{"compound": "CsMo3Se3", "space_group": "P6_3/m, hexagonal", "method": "derived from a Pourbaix diagram (r2SCAN, with tabulated energies of ions and oxides)", "max. ΔG_pbx per Mo atom (pH 0, −0.2 to 0.2 V) [eV]": 1.01}
{"compound": "TlMo3S3", "space_group": "P6_3/m, hexagonal", "method": "derived from a Pourbaix diagram (r2SCAN+rVV10, with tabulated energies of ions and oxides)", "max. ΔG_pbx per Mo atom (pH 0, −0.2 to 0.2 V) [eV]": 1.00}